Simulation summary

Task: estimate the GGA-PBE result for the (10-10) surface of TaNbC2 (space group R-3m) (5.5 Å film).
Answer: density of states within about 0.2 eV of the Fermi level 0.366 states/eV per atom

Task: estimate the DFT-LDA result for Sc3GaC (space group Pm-3m).
Answer: density of states within about 0.4 eV of the Fermi level 0.354 states/eV per atom

Q: What does WC give for the (110) surface of VNiSi (space group F-43m) (5.8 Å film)?
A: The net moment is 0.13 μB per atom.

Q: What does HSE06@PBE give for the (11-20) surface of CdZnSSe (space group P3m1) (4.1 Å film)?
A: The calculated smallest direct gap is 3.433 eV.
Experimentally, Cd0.5Zn0.5S0.5Se0.5 (wurtzite, P63mc) has a band gap of 2.43 eV (film, 300 K, optical transmission).

Q: What does GGA-PBE give for Bi incorporated on the Si sublattice (BiSi) in A15 Ta3Si (25% Bi substitution)?
A: The density of states within about 0.4 eV of the Fermi level is 0.729 states/eV per atom.

Task: estimate the DFT-LDA result for Cs2AgGaCl6 (space group P-3m1).
Answer: shear modulus (Hill average) 6.65 GPa, Young's modulus (Hill average) 17.82 GPa, elastic constant C11 42.11 GPa, elastic constant C12 13.68 GPa and elastic constant C13 4.79 GPa

Q: What does GGA-PBE give for the zirconium molybdenum nitride Zr3MoN4 (space group P-6m2)?
A: The density of states within about 0.2 eV of the Fermi level is 0.580 states/eV per atom, the shear modulus (Hill average) is 88.55 GPa, the Young's modulus (Hill average) is 238.8 GPa, the elastic constant C11 is 377.6 GPa, the elastic constant C12 is 231.1 GPa and the elastic constant C13 is 167.9 GPa.

Q: What does rev-vdW-DF2 give for a 2D sheet of GaSe (gallium selenide) (space group C2/m) (number of layers: 1)?
A: The electron affinity is 3.90 eV.
Measurements on GaSe (phase not stated) find an electron affinity of 3.35 eV.

Q: What does BLYP give for the (110) surface of Fe3MnPtNi (space group P4mm) (5.4 Å film)?
A: The net moment is 2.19 μB per atom.

Q: What does GGA-PBEsol give for rock-salt LaO (space group Fm-3m)?
A: The density of states within about 0.4 eV of the Fermi level is 0.445 states/eV per atom.

Q: What does r²SCAN give for ordered Hf0.75Zr0.25N (space group Pm-3m)?
A: The volume is 11.6 Å³ per atom.

Task: estimate the AM05 result for a neutral vacant Si site (VSi) (site 2 of 4) in SnSi4C3Ge2 (space group Cm) (30 atoms per supercell).
Answer: density of states within about 0.4 eV of the Fermi level 0.194 states/eV per atom

Q: What does HSE give for a tetragonal magnesium hydride(001) slab (4.5-Å-thick slab)?
A: The electron affinity is 1.58 eV.

Task: estimate the rigid-ion Morse (force field) result for an ordered Ge0.5Si0.5O2(100) slab (space group Cmmm) (12.1-Å-thick slab).
Answer: surface energy 1.97 J/m²

Task: estimate the r²SCAN result for a neutral O interstitial (O_i) in CrOCl (chromium(III) oxychloride) (space group Pmmn) (24 atoms per supercell).
Answer: net spin moment of the cell 24 μB and largest spin moment on one atom 2.920 μB

Q: What does GGA-PBEsol give for a zinc-blende Si0.5Ge0.5(110) slab (H-terminated 7.9 Å slab)?
A: The calculated smallest direct gap is 1.143 eV.